First-principles data

K$_2$CuAs (space group Cmcm), under an applied pressure of 4.5 GPa; DFT (PBE); lowest zone-center optical phonon frequency (negative if imaginary) 83.46 cm-1
Pb$_2$SnTiO$_6$ (space group R3m); HSE06 hybrid DFT; calculated lowest direct bandgap 3.843 eV
FePd (iron palladium) (space group Pm-3m), under an applied pressure of 4.5 GPa; DFT (PBEsol) (remark: not the ground state); net magnetization 1.68 Bohr magnetons per atom; vs experiment: Fe0.5Pd0.5 (alloy, Fm-3m) at ambient pressure: saturation moment per atom 1.586 μB
Cd$_3$Zn$_2$Se$_5$ (space group R3m), +0.5% isotropic strain within the (11-20) plane; Stillinger-Weber (force field); strain energy E$_s$ 0.416 meV atom⁻¹; average in-plane normal stress (+ tensile, − compressive) 0.539 GPa
TiF$_2$Br$_2$ (space group Cmmm); GLLB-SC; hole effective mass (harmonic mean over directions) 1.187 m_0
GeSb$_2$SeTe$_3$, sheet, +3.6% in-plane uniaxial strain perpendicular to the shortest lattice vector, other dimensions fixed; DFT (PBE); calculated E$_{gap}$ 0.33 eV
ZrPbS (space group P4/nmm), under an applied pressure of 0.5 GPa; SevenNet-l3i5 (machine-learned potential); volume 21.1 A^3/atom
WC-type vanadium(III) nitride (space group P-6m2); DFT (PBE) (remark: doubtful); density of states within about 0.2 eV of the Fermi energy 0.158 states/eV per atom
Fe$_2$SSe (space group P4mm); DFT-LDA (remark: doubtful); incompressibility 49 GPa
CsBrF (space group I4/mmm), +0.75% isotropic strain within the (001) plane; DFT (PBE); strain energy E$_s$ 0.410 meV atom⁻¹; average in-plane normal stress (+ tensile, − compressive) 0.274 GPa
Al2CS (space group P3m1), -1.6% biaxial strain in the (11-20) plane; DFT (PBEsol); (11-20) out-of-plane strain 0.823 %
GeSe$_2$ (germanium(IV) selenide) (space group P-3m1); PBE+D3(BJ); volume 22.3 A^3/atom
Mg$_2$ZnO$_3$ (space group P3m1), -0.8% isotropic strain within the (0001) plane; DFT-LDA; volume 11.4 A^3/atom
VBC (space group P-6m2); DFT-LDA; formation energy from the elements -0.21 eV atom⁻¹
GeZr$_2$O$_6$ (space group Immm), in the HfZr$_2$O$_6$ lattice; revPBE; conduction-band effective mass 0.53 m_0
Cd3In2GeO8 (space group Cm); SevenNet-0+D3(BJ) (machine-learned potential); shear modulus (VRH average) 24.03 GPa; E$_{VRH}$ 67.35 GPa; VRH Poisson's ratio 0.401; longitudinal acoustic velocity (polycrystalline average) 4.714 km s⁻¹; isotropic aggregate V$_S$ 1.913 km s⁻¹; Θ$_D$ (elastic) 268.4 K